DFT results

tetragonal TlAlBi<sub>2</sub> intermetallic (No. 123)
functional: GGA-PBEsol
volume: 27.3 Å^3/atom

tetragonal ordered In<sub>0.8</sub>Al<sub>0.2</sub>Sb (No. 82)
functional: PW91
volume: 35.4 Å^3/atom

hexagonal Pt<sub>2</sub>In intermetallic (No. 194), P = 20 GPa
functional: DFT-LDA
volume: 15.1 Å^3/atom

rhombohedral strontium scandium niobium oxide SrSc<sub>2</sub>NbO<sub>6</sub> (No. 155), P = 1.5 GPa
functional: GGA-PBE
volume: 13.0 Å^3/atom

cubic LiPtGa<sub>2</sub> intermetallic (No. 225)
functional: r²SCAN
volume: 14.3 Å^3/atom
measured: volume 13.87 Å³/atom (diffraction)

rhombohedral InGa<sub>4</sub>P<sub>3</sub>As<sub>2</sub> (No. 160)
functional: MACE-MPA-0+D3(BJ) (machine-learned potential)
volume: 22.4 Å^3/atom

MgZn7O8 (Pm), -1.6% biaxial strain in the (010) plane
functional: rigid-ion Morse (force field)
volume: 11.5 Å^3/atom

tetragonal scandium barium niobium oxide ScBa<sub>2</sub>NbO<sub>6</sub> (No. 123), +3% equibiaxial strain in (001)
functional: GGA-PBEsol
volume: 14.5 Å^3/atom

trigonal In<sub>2</sub>NAs (No. 156)
functional: MACE-MPA-0 (machine-learned potential)
volume: 21.9 Å^3/atom

CoPt2NiSi2 (R3m), at 20 GPa
functional: GGA-PBEsol
volume: 12.4 Å^3/atom

half-Heusler ScNiSb (No. 216)
functional: DFT-LDA
volume: 17.9 Å^3/atom

cubic BaSrHfTiO<sub>6</sub> (No. 216), P = 5 GPa
functional: CHGNet 0.3.0 (machine-learned potential)
volume: 13.2 Å^3/atom

Au2Ag3In5Sn2 (Cm), +2% biaxial strain in the (001) plane
functional: GGA-PBEsol
volume: 21.9 Å^3/atom

tetragonal BiNb<sub>2</sub>Ge<sub>2</sub>Sb (No. 99), -0.8% equibiaxial strain in (100)
functional: GGA-PBEsol
volume: 19.1 Å^3/atom

trigonal ordered Mg<sub>0.25</sub>Zn<sub>0.75</sub>O (No. 156), -1.5% equibiaxial strain in (0001)
functional: GGA-PBE
volume: 12.1 Å^3/atom

trigonal TaNbCN (No. 156)
functional: PET-OMat-S (machine-learned potential)
volume: 11.5 Å^3/atom

monoclinic InTaAs<sub>2</sub>Cl<sub>2</sub> (No. 6), +0.8% equibiaxial strain in (001)
functional: optB88-vdW
volume: 27.2 Å^3/atom

orthorhombic Zr<sub>3</sub>GeO<sub>8</sub> (No. 47)
functional: r²SCAN
volume: 12.1 Å^3/atom
measured: Zr3GeO8 (I-42m): volume 10.91 Å³/atom (diffraction)

epsilon-TiH2 (I4/mmm), +1% biaxial strain in the (110) plane
functional: DFT-LDA
volume: 6.8 Å^3/atom
measured: unstrained TiH2 (I4/mmm): volume 7.25 Å³/atom (diffraction)

orthorhombic Mn<sub>2</sub>PtPd intermetallic (No. 47)
functional: PET-OMat-S (machine-learned potential)
remark: doubtful: it relaxed to a cell whose proportions differ from the given one's by over 8%
volume: 15.1 Å^3/atom

LaGaAl2Sb4 (Cm)
functional: PET-MAD-S 1.6 (machine-learned potential)
volume: 30.7 Å^3/atom

orthorhombic barium zirconium titanium oxide Ba<sub>3</sub>ZrTi<sub>2</sub>O<sub>9</sub> (No. 35)
functional: GGA-PBEsol
volume: 13.4 Å^3/atom

tetragonal ThBi<sub>2</sub> intermetallic (No. 129), P = 4 GPa
functional: r²SCAN
volume: 30.6 Å^3/atom
measured: ThBi2 (P4/nmm) at ambient pressure: volume 31.27 Å³/atom (diffraction)

Li2AlGa2As (P3m1)
functional: PET-OMAD-S (machine-learned potential)
volume: 17.6 Å^3/atom

tetragonal strontium tin zirconium oxide SrSnZr<sub>2</sub>O<sub>6</sub> (No. 123)
functional: vdW-DF-C09
volume: 14.2 Å^3/atom

orthorhombic Cd<sub>3</sub>CS (No. 47)
functional: SevenNet-l3i5 (machine-learned potential)
volume: 21.3 Å^3/atom

Sc2Ni2In (P4/mbm)
functional: GGA-PBE
volume: 17.3 Å^3/atom

rhombohedral ordered Ta<sub>0.75</sub>Nb<sub>0.25</sub>Co<sub>2</sub> (No. 160), -1.5% equibiaxial strain in (0001)
functional: GGA-PBE
volume: 12.4 Å^3/atom

monoclinic cesium chromium oxide Cs<sub>2</sub>Cr<sub>4</sub>O<sub>7</sub> (No. 8)
functional: PBE+U
volume: 14.0 Å^3/atom

hexagonal magnesium germanide Mg<sub>3</sub>Ge (No. 176)
functional: PET-OMat-S (machine-learned potential)
volume: 21.0 Å^3/atom

monoclinic Co<sub>2</sub>Ni<sub>2</sub>GeSi<sub>3</sub> (No. 6)
functional: GGA-PBEsol
volume: 11.9 Å^3/atom

monoclinic InGaSbAs (No. 8)
functional: MACE-MPA-0+D3(BJ) (machine-learned potential)
volume: 28.7 Å^3/atom